With PBEsol, we obtain for a free-standing 2D crystal of CoI<sub>2</sub> a work function of 4.46 eV.

With GFN1-xTB (tight binding), we obtain for Ga3Al5As8 (P3m1) (P3m1 order with 12% unlike pairs) an energy relative to the P3m1 order with 25% unlike pairs of 6.529 meV/atom.

With RPBE, we obtain for MoW<sub>3</sub> (P2/m) a density of states within about 0.2 eV of the Fermi level of 0.494 states/eV per atom and a mean Fermi velocity of 7.202 10⁵ m/s.

As measured, Cu2CaSi2 (I4/mmm) has a volume of 16.32 Å³/atom (diffraction). Calculations on Cu<sub>2</sub>CaSi<sub>2</sub> (I4/mmm) with PET-OMAD-S (machine-learned potential) yield a volume of 15.7 Å³ per atom.

With LDA (VWN), we obtain for TaW4CN4 (P-6m2) (remark: doubtful: the k-mesh, or the interpolation on it, may be too coarse) a density of states within about 0.2 eV of the Fermi level of 0.380 states/eV per atom.

With PBE, we obtain for RuSbAs (Pmn21) (-1% biaxial strain in the (010) plane) an energy relative to the unstrained cell of 3.758 meV/atom and a mean in-plane stress, positive in tension of -3.051 GPa.

With r2SCAN, we obtain for In<sub>2</sub>SiF<sub>6</sub> (Fm-3m) a lowest optical phonon at the zone centre (negative if imaginary) of 33.13 cm⁻¹, a mean electronic relative permittivity of 2.858, a long-wavelength refractive index (mean over directions) of 1.691 and a birefringence (extraordinary less ordinary index) of 0.000.

With MACE-MPA-0 (machine-learned potential), we obtain for Nb<sub>2</sub>Ta<sub>2</sub>C<sub>3</sub>Si (R3m) an elastic constant C44 of 78.62 GPa, a Poisson's ratio (Hill average) of 0.323, a longitudinal speed of sound in a polycrystal of 6.040 km/s, a transverse speed of sound in a polycrystal of 3.090 km/s and an elastic Debye temperature of 441.3 K.